Calculated properties

Formula & Space group & System & Theory & Remark & Result & expt. \\
\hline
(111)-oriented MgAl2GeN4 surface & I-42m & - & r2SCAN+rVV10 & may be polar & surface energy per unit area 2.9 J/m^2 & - \\
Ba7La16Cu4Pt4SnO40 & P1 & - & r2SCAN+U & - & formation enthalpy -2.9 eV/atom & - \\
(001)-oriented Cu8Sn3TaS12 surface & P1 & - & r²SCAN & - & surface energy per unit area 0.1 J/m^2 & - \\
(010)-oriented ordered Ta0.0625Nb0.9375B surface & Cmm2 & - & r²SCAN & - & surface energy per unit area 3.3 J/m^2 & - \\
(011)-oriented ScSeS surface & P-1 & - & r2SCAN+rVV10 & - & E_vac − E_CBM (semilocal DFT) 4.71 eV; semilocal IP 5.89 eV & - \\
UCl4F & I4/m & (110) surface & the study of adsorption in HSE06 (starting from r2SCAN+rVV10's structures) & - & adsorption energy E_ads of CO calculated with the HSE06 hybrid functional -0.01 eV & - \\
chalcopyrite AgAlSe2 & I-42d & interstitial Te & the study of a defect in DD-RSH-CAM (with r2SCAN's lattice and size correction) & - & DD-RSH-CAM donor ionization energy 1.88 eV; DD-RSH-CAM acceptor transition level of the defect relative to the valence band maximum 2.84 eV; depth of the deepest CTL from the closest band edge (DD-RSH-CAM functional) 1.09 eV & - \\
ordered Cu2CdSn0.875Ge0.125Te4 & I-42m & - & r2SCAN+rVV10 & - & magnetization M 0.0 μ_B/atom & - \\
Na4ZrSe4 & P42/nmc & face: (0 0 1) & a learned potential, on slabs that it relaxed and DFT didn't & - & ⟨γ⟩_Wulff (MLIP-relaxed slabs, not DFT-relaxed) 0.30 J/m^2; relative area of the predominant {hkl} family on the equilibrium crystal shape (ECS), from MLIP-optimized slabs without DFT reoptimization 71 %; equilibrium crystal shape (ECS) flatness (slabs relaxed by ML potential, not DFT) 1; equilibrium morphology elongation (slabs optimised with an ML potential, not with DFT) 1.76; sphericity Ψ of the Wulff construction from slabs optimized with a machine-learned interatomic potential and not with DFT 0.84; proportion of the equilibrium habit covered by {001} faces, based on MLP-relaxed slabs without DFT re-relaxation 0.00 % & - \\
Zn2GeTe4 & I-4 & - & HSE06 & - & calculated band-gap energy 1.0 eV & - \\
Nd3AgSiS7 & P63 & - & r2SCAN+rVV10 & - & bulk modulus B 75 GPa & - \\
(10-2)-oriented RbSnS4 surface & P21/c & - & r2SCAN+rVV10 & - & ionisation energy 3.9 eV & - \\
CrSb2S4Br & C2/m & - & r²SCAN & - & highest magnetic moment on any atom 2.78 μ_B; saturation magnetisation μ_0M_s 0.00 T; E(lowest non-FM order) − E(FM) -2 meV per magnetic atom & - \\
Zr3GeO8 & I-42m & - & HSE06 & - & calculated min. direct gap 5.97 eV; theoretical density 6.03 g/cm3; formation energy with respect to competing phases 6 meV atom⁻¹ & - \\
TlGeS2 & Pnma & - & r²SCAN & - & formation enthalpy -0.5 eV/atom & - \\
Pd5Al3 & I4/mmm & (112) surface & r²SCAN & - & surface energy per unit area 1.6 J/m^2 & - \\
AgIn2PSe2 & I-4m2 & - & r2SCAN+rVV10 & - & theoretical density 5.42 g/cm3; formation energy with respect to competing phases 16 meV atom⁻¹; cohesive energy per atom 3.34 eV/atom & - \\
YMoN2 & Pnma & Al as a dilute alloying solute & r²SCAN & - & heat of solution of aluminum on the nitrogen sublattice 5.11 eV; N-site substitutional solution enthalpy of Al at solute saturation 7.04 eV; misfit volume of substitutional aluminum on the nitrogen sublattice 14.5 Å^3 & - \\
Mn3Fe2Si3 & P63/mcm & - & r²SCAN & - & average volume per atom 12 Å3/atom & - \\
AcBiO3 & P21/c & - & r2SCAN+rVV10 & - & magnetization M 0.0 μ_B/atom & - \\
CuGaSeS & I212121 & - & r2SCAN+rVV10 & - & energy separation to the next conduction band at the CBM 1.28 eV; smallest energy separation to the next band among states near the valence band maximum 0.03 eV; minimum eigenvalue of the hole effective-mass tensor 0.62 m₀; hole effective mass in the heaviest direction 0.92 m₀; splitting between the spin-up and spin-down valence band maxima 0.00 eV; splitting between the top two valence bands at the VBM 0.08 eV & - \\
Ba3FeNb2O9 & P-3m1 & - & r²SCAN & - & theoretical density 6.45 g/cm3; formation energy with respect to competing phases -3 meV atom⁻¹; cohesive energy per atom 6.26 eV/atom & - \\
WO2F2 & Pmc21 & Ru dopant on a W site (Ru_W) & the study of a defect (r2SCAN+rVV10, against HSE06's band edges) & - & defect formation energy at mid-gap under the most favorable growth conditions 2.59 eV & - \\
(0001)-oriented Sc8Ti9WB36 surface & R-3m & - & PBEsol & - & surface energy per unit area 3.7 J/m^2 & - \\
(017)-oriented ZnGaPbBi3 surface & Imm2 & - & r2SCAN+rVV10 & - & surface energy per unit area 0.5 J/m^2 & - \\
B8 AlAs & - & - & r²SCAN & - & magnetization M 0.0 μ_B/atom & - \\
Fe2TeO6 & P42/mnm & - & r2SCANh & - & calculated min. direct gap 2.95 eV; calculated fundamental gap including spin–orbit effects 2.83 eV; theoretical density 5.80 g/cm3; formation energy with respect to competing phases -90 meV atom⁻¹ & - \\
Mg31ReC48 & Cm & - & r²SCAN & the magnetic order is undecided & highest magnetic moment on any atom 0.48 μ_B; saturation magnetisation μ_0M_s 0.01 T; E(lowest non-FM order) − E(FM) 0.0 meV per magnetic atom & - \\
orpiment (As2S3) & P21/c & - & r2SCAN+D4 & - & theoretical density 3.41 g/cm3; formation energy with respect to competing phases -24 meV atom⁻¹ & density = 3.49 g/cm³ (auripigment (orpiment)) \\
rock-salt InSb & - & - & r2SCAN+rVV10 & - & average volume per atom 28 Å3/atom & InSb (F-43m): volume = 33.85 Å³/atom (diffraction) \\
BiAsS3 & Pnma & - & HSE06 & - & calculated min. direct gap 1.81 eV; calculated fundamental gap including spin–orbit effects 1.30 eV & - \\
BiScO4 & P2/c & neutral vacant O site (Va_O) & r2SCAN with the RPA's correction & - & RPA-corrected oxygen vacancy formation energy 1.60 eV & - \\